Calculated properties

At the GGA-PBEsol level, orthorhombic Hg2 Se3 Sn5 Te4 [Imm2] shows an enthalpy of formation of -0.3 eV/atom.
According to MACE-MPA-0 (machine-learned potential), Hf2Zr4RuSn2 [Amm2] (remark: doubtful: it relaxed to a cell whose proportions differ from the given one's by over 8%) has an enthalpy of formation of -0.4 eV/atom.
At the rev-vdW-DF2 level, hexagonal Ga2 S1 Se1 [P6̄m2] shows a lowest optical phonon frequency at Γ (imaginary shown as negative) of 18.14 cm-1.
At the GGA-PBEsol level, trigonal Au1 Pd1 S4 V2 [P312] shows a mean atomic volume of 16 Å³ per atom.
According to PET-OMat-S (machine-learned potential), orthorhombic Au1 S3 Sn1 Y1 [Cmcm] has a mean atomic volume of 25 Å³ per atom.
At the GGA-PBEsol level, monoclinic N8 Si3 Sn3 [C2] (+1% strain applied along the [001] axis) shows a mean atomic volume of 12 Å³ per atom.
According to LDA (VWN), monoclinic C3 N2 Ti6 [C2/m] has a density of electronic states g(E) within roughly 0.4 eV on either side of the Fermi level of 0.364 states/eV per atom.
According to revTPSS, ZrTi2VC4 [C2/m] (-3.6% biaxial strain in the (001) plane, other dimensions held) has a calculated electronic band gap of 0.0 eV.
At the GGA-PBEsol level, rhombohedral Hg2 Mg1 Se5 Zn2 [R3m] shows a lowest optical phonon frequency at Γ (imaginary shown as negative) of 18.41 cm-1.
At the r²SCAN+D3(BJ) level, C7H8Te [P21] shows an average first-shell bond length around the Te site of 1.667 angstrom.
At the r2SCAN meta-GGA level, trigonal Co3 Fe2 Sn1 [P3̄m1] shows a density of electronic states g(E) within roughly 0.4 eV on either side of the Fermi level of 0.402 states/eV per atom, a spin polarization near the Fermi level of -29.75 % and a largest on-site spin moment of 3.118 Bohr magnetons.
At the r2SCAN meta-GGA level, cubic Al4 Cd1 Ir4 Rh4 Sc3 [P4̄3m] shows an enthalpy of formation of -1.0 eV/atom.
According to r2SCAN meta-GGA, rhombohedral F3 Hg1 Na1 [R3c] has a CBM effective mass of 0.49 m0.
According to MACE-MPA-0 (machine-learned potential), tetragonal Au8 Mg1 [I4/mmm] has a compression modulus of 122 GPa.
According to GGA-PBEsol, KHF2 [R-3m] has a compression modulus of 24 GPa. When KHF2 (I4/mcm) is measured, the bulk modulus is 25.1 GPa (powder).
At the r2SCAN meta-GGA level, Fr4MgP2 [R-3m] shows a directionally averaged hole effective mass (harmonic mean) of 1.354 m0, a G_VRH of 4.95 GPa, an aggregate Young's modulus Y (VRH) of 13.10 GPa, an elastic constant C11 of 20.35 GPa and an elastic constant C12 of 8.53 GPa.
According to r2SCAN meta-GGA, orthorhombic Li1 Mo1 O1 P1 [Pmma] has a length of lattice vector a of 5.852 angstrom, a length of lattice vector b of 3.108 angstrom, a lattice parameter c of 6.283 angstrom, a crystal density of 4.356 g/cc, a mean nearest-neighbour distance of 2.058 angstrom and a minimum first-shell distance around P of 2.510 angstrom.
At the SevenNet-0 (machine-learned potential) level, rhombohedral La2 O6 Pb1 Zr1 [R3] shows an elastic constant C44 of 32.93 GPa, a VRH Poisson's ratio of 0.342, a polycrystalline P-wave velocity of 4.487 km/s, an aggregate shear-wave velocity VS of 2.199 km/s and a Debye temperature from elastic constants of 286.2 K.
According to rMS-RPBEl, cubic Mn1 Si1 [Pm3̄m] has a density of electronic states g(E) within roughly 0.2 eV on either side of the Fermi level of 0.963 states/eV per atom and an average electron speed at the Fermi level of 3.990 10⁵ m/s.
According to HSE06+D3, orthorhombic C₂H₃P [Cmc2₁] has a crystal density of 1.119 g/cc, a mean nearest-neighbour distance of 1.227 angstrom, a lattice parameter c of 9.089 angstrom and an average first-shell bond length around the P site of 1.538 angstrom.
At the PET-MAD-S 1.6 (machine-learned potential) level, tetragonal Cu1 Ga2 P1 Se2 [I4̄m2] (remark: without LO-TO splitting) shows a top zone-centre optical mode of 354 cm-1.
According to SCAN+rVV10, LaZn4 [Cmcm] (+3.6% shear strain between [001] and [100]) has a density of electronic states g(E) within roughly 0.2 eV on either side of the Fermi level of 0.523 states/eV per atom.
At the r²SCAN-L level, tetragonal Ni6 Pt1 W1 [P4/mmm] shows a density of electronic states g(E) within roughly 0.2 eV on either side of the Fermi level of 0.700 states/eV per atom.
According to r²SCAN+D3(BJ), trigonal Hf4 S5 Se5 Zr1 [P3m1] has a mean atomic volume of 24 Å³ per atom.
According to r2SCAN meta-GGA, triclinic H1 P1 Rb1 [P1] (in the CsPH lattice) has a Debye temperature from elastic constants of 148.7 K.
According to HSE06 hybrid DFT, orthorhombic Br4 Na2 Zn1 [Cmmm] (ε_biax = +1% in the (001) plane) has a mean atomic volume of 29 Å³ per atom. In the lab, unstrained Br4 Na2 Zn1 (Pnma) shows a volume of 29.81 Å³/atom (diffraction).
According to PET-OMat-S (machine-learned potential), tetragonal Ni2 Re1 Rh5 [I4/mmm] has a compression modulus of 239 GPa.
According to HSE06 hybrid DFT, CrHg3 [I4/mmm] (remark: not the ground state) has a density of electronic states g(E) within roughly 0.4 eV on either side of the Fermi level of 0.330 states/eV per atom, a highest zone-center phonon frequency of the computed cell of 114.5 cm-1 and a largest on-site spin moment of 4.463 Bohr magnetons.
According to r²SCAN+D3(BJ)-ATM, anti-La2O3-type Mg₃N₂ has an enthalpy of formation of -0.8 eV/atom. In experiments on Mg3N2 (Ia-3), the formation enthalpy is -460.8 kJ/mol, or -0.9552 eV/atom (298 K).
At the GGA-PBEsol level, rhombohedral O12 Sc6 W1 [R3̄] shows a directionally averaged hole effective mass (harmonic mean) of 1.090 m0.
According to GGA-PBEsol, trigonal Ge4 Ni6 Pt1 [P3m1] has a density of electronic states g(E) within roughly 0.4 eV on either side of the Fermi level of 0.580 states/eV per atom.
At the DFT-LDA level, tetragonal Se4 Si1 Y5 [I4/m] shows an enthalpy of formation of -1.8 eV/atom.